Q: What does HISS give for IrAg6 (space group I4/mmm)?
A: The theoretical bandgap is 0.00 eV.

Task: estimate the TPSS result for Pb2ScBiO6 (space group R-3).
Answer: theoretical bandgap 1.34 eV

Task: estimate the LDA result for ε-Au3In ([010]–[100] shear strain: +2.25%).
Answer: theoretical bandgap 0.00 eV

Task: estimate the HSE result for Cd3N (space group P-6m2).
Answer: theoretical bandgap 0.00 eV

Task: estimate the HSE result for NbBAsO (space group P4/nmm).
Answer: theoretical bandgap 0.00 eV

Task: estimate the rev-vdW-DF2 result for Zr2GeSbTe2 (space group P-4m2).
Answer: theoretical bandgap 0.00 eV

Q: What does HSE give for BiAsO4 (space group I41/amd) (keeping the BiTaO4 lattice)?
A: The theoretical bandgap is 4.45 eV.

Q: What does rVV10 give for C14H18Br2N2Pd (space group P-1) (at 4 GPa)?
A: The theoretical bandgap is 2.13 eV.

Q: What does HSE give for cubic Bi2Sn2O7 (+2% [110] uniaxial strain)?
A: The theoretical bandgap is 3.80 eV.
Measurements on unstrained Bi2Sn2O7 (phase not stated) find an optical gap of 2.79 eV (powder, direct-transition Tauc plot, UV-vis diffuse reflectance).

Q: What does r2SCAN+rVV10 give for ordered In0.2Ga0.8N (space group Cm) (at 3 GPa)?
A: The theoretical bandgap is 1.44 eV.
In the lab, In0.2Ga0.8N (alloy, P63mc) shows a band gap of 2.58 eV (film, 51 nm, band-edge photoluminescence peak).

Task: estimate the BEEF-vdW result for TaPt2S4Te2 (space group C2/m) (+4.5% (001) biaxial strain).
Answer: theoretical bandgap 0.00 eV

Q: What does GGA-PBEsol give for CdPb3Zn4Se8 (space group P3m1)?
A: The theoretical bandgap is 0.15 eV.

Task: estimate the GW (G0W0 from r2SCAN) result for SrPbW2Se8 (space group I-4).
Answer: theoretical bandgap 1.36 eV

Q: What does HSE give for In4MnPd5 (space group P4/mmm) (remark: not the ground state)?
A: The theoretical bandgap is 0.00 eV.

Task: estimate the HSE result for Pt4Cd3Al (space group I4/mmm).
Answer: theoretical bandgap 0.00 eV

Task: estimate the HSE result for In2Al2PAs3 (space group Cmmm) (at 2 GPa).
Answer: theoretical bandgap 0.00 eV